## cubic CsPbH3 [Pm-3m]
r2SCAN+rVV10 results
V/N: 19 Å^3/atom

## monoclinic Pd5IrTe4 [C2]
r2SCAN+rVV10 results
V/N: 21 Å^3/atom

## NO2ClF2 [P1]
r2SCAN+D4 results
V/N: 16 Å^3/atom

## CsAg3S8 [R-3m]
r2SCAN meta-GGA results
V/N: 28 Å^3/atom

## LiSbS2 [Cc]
r2SCAN+rVV10 results
V/N: 21 Å^3/atom

## tetragonal LiBeGe [P4/nmm]
r2SCAN meta-GGA results
V/N: 14 Å^3/atom

## Pd3TlInSe2 [R-3m]
r2SCAN meta-GGA results
V/N: 21 Å^3/atom

## ThAu2Tl [Fm-3m]
r2SCAN meta-GGA results
V/N: 23 Å^3/atom

## tetragonal ordered LiMg0.5Zn0.5Sb [I-42d]
optB86b-vdW results
V/N: 23 Å^3/atom

## hexagonal Sr3PdGa5 [P-62m]
DFT (PBEsol) results
V/N: 24 Å^3/atom

## orthorhombic RbNH2SO3 [Pbca]
r2SCAN meta-GGA results
V/N: 13 Å^3/atom
experimental value: volume 13.11 Å³/atom (298 K, diffraction)

## trigonal ZrNb3C4 [P-3m1]
r2SCAN meta-GGA results
V/N: 12 Å^3/atom

## orthorhombic CsAsH2 [Cmcm]
r2SCAN+rVV10 results
V/N: 23 Å^3/atom

## tetragonal AgZn2GaSe4 [I-42m]
r2SCAN meta-GGA results
V/N: 24 Å^3/atom

## GaGe2Te [R3m]
r2SCAN+D4 results
V/N: 26 Å^3/atom

## SrSn2 [Imma]
r2SCAN meta-GGA results
V/N: 31 Å^3/atom

## orthorhombic BWO [Fmm2]
r2SCAN+D4 results
V/N: 14 Å^3/atom
experimental value: Bi2WO6 (Pca21): volume 13.55 Å³/atom (diffraction)

## orthorhombic Ba2CdO3 [Immm]
r2SCAN meta-GGA results
V/N: 19 Å^3/atom

## rhombohedral Sc2ZrB4H2 [R-3m]
r2SCAN meta-GGA results
V/N: 10 Å^3/atom

## Y6NiI10 [P-1]
r2SCAN+rVV10 results
V/N: 36 Å^3/atom
experimental value: volume 36.06 Å³/atom (293 K, diffraction)

## LaAcF6 [P-6m2]
r2SCAN meta-GGA results
V/N: 14 Å^3/atom

## orthorhombic Lu2ZrS4 [Cmmm]
r2SCAN meta-GGA results
V/N: 21 Å^3/atom

## tetragonal LaNiPO [P4/nmm]
r2SCAN meta-GGA results
V/N: 17 Å^3/atom
experimental value: volume 16.58 Å³/atom (296 K, diffraction)

## Ruddlesden-Popper strontium orthotitanate [I4/mmm]
r2SCAN+rVV10 results
V/N: 13 Å^3/atom
experimental value: volume 13.58 Å³/atom (diffraction)

## orthorhombic antimony sulfochloride [Pnma]
HSE06+D3 results
V/N: 24 Å^3/atom

## tetragonal Hf3TaAg2 [P4mm]
r2SCAN meta-GGA results
V/N: 20 Å^3/atom

## K2Lu3Zn6Ge4 [P-3m1]
r2SCAN meta-GGA results
V/N: 22 Å^3/atom

## Zn3Al [Pm-3m]
r2SCAN meta-GGA results
V/N: 15 Å^3/atom

## tetragonal ordered Mg0.8Zn0.2PtGe [I-4]
r2SCAN meta-GGA results
V/N: 18 Å^3/atom

## tetragonal bismuth(III) phosphate [I41/a]
r2SCAN+rVV10 results
V/N: 12 Å^3/atom
experimental value: BiPO4 (P21/m): volume 13.44 Å³/atom (diffraction)

## hexagonal LaCl3 [P63/m]
HSE06 hybrid DFT results
V/N: 27 Å^3/atom

## Eu3Rh8B6 [Fmmm]
r2SCAN meta-GGA results
V/N: 14 Å^3/atom
experimental value: volume 13.71 Å³/atom (diffraction)